Simulation summary

r2SCAN predicts that Nb₄Rh₅As₅ (space group I4̄) has a bulk modulus B of 162 GPa. r2SCAN predicts that Cu3ZnV4O14 (space group P1) has a bulk modulus B of 72 GPa. r2SCAN gives V₄AuC₂S (space group P6̄m2) a bulk modulus B of 204 GPa. r2SCAN gives VW₆Mo₅ (space group Immm) a bulk modulus B of 291 GPa. r2SCAN gives Y4GaSe2S (space group P2/m) a bulk modulus B of 75 GPa. r2SCAN+U predicts that Sr2TaMoO6 (space group P21/c) has a bulk modulus B of 171 GPa. r2SCAN predicts that SrIrGeSi₂ (space group I4mm) has a bulk modulus B of 107 GPa. r2SCAN+rVV10 gives CH4CsN3 (space group Pnma) a bulk modulus B of 28 GPa. r2SCAN predicts that Ca₂LaMg (space group I4/mmm) has a bulk modulus B of 24 GPa. r2SCAN gives Y₆Pt₁₃Al₄ (space group Im3̄m) a bulk modulus B of 157 GPa. r2SCAN gives Ti₈GeSb₂ (space group C2/m) a bulk modulus B of 118 GPa. r2SCAN gives Li₂AgGe (space group R3̄m) a bulk modulus B of 57 GPa. r2SCAN gives Hf₂ZrIr₂In₃ (space group Amm2) a bulk modulus B of 141 GPa. r2SCAN predicts that LuNiGe₂ (space group Cmcm) has a bulk modulus B of 114 GPa. r2SCAN+rVV10 predicts that C₈H₁₆O₅Sn (space group C2/c) has a bulk modulus B of 21 GPa. r2SCAN predicts that Ti3Ta2Nb7 (space group Immm) has a bulk modulus B of 160 GPa. r2SCAN gives La3Pt4Ge2 (space group C2/m) a bulk modulus B of 107 GPa. r2SCAN predicts that NiInSb (space group F4̄3m) has a bulk modulus B of 94 GPa. r2SCAN predicts that Sc3Zr3MnSb2 (space group P-62m) has a bulk modulus B of 78 GPa. r2SCAN predicts that C15 HfFe₂ (space group Fd3̄m) has a bulk modulus B of 154 GPa. r2SCAN predicts that Ba₃SmRu₂O₉ (space group P6₃/mmc) has a bulk modulus B of 127 GPa. r2SCAN gives Ti4Rh5In (space group P4/mmm) a bulk modulus B of 187 GPa. r2SCAN predicts that RhPtSn₂ (space group P3̄m1) has a bulk modulus B of 147 GPa. When MgSe (Fm-3m) is measured, the bulk modulus is 62.8 GPa (powder, energy-dispersive X-ray diffraction under pressure). r2SCAN gives B1 MgSe a bulk modulus B of 66 GPa.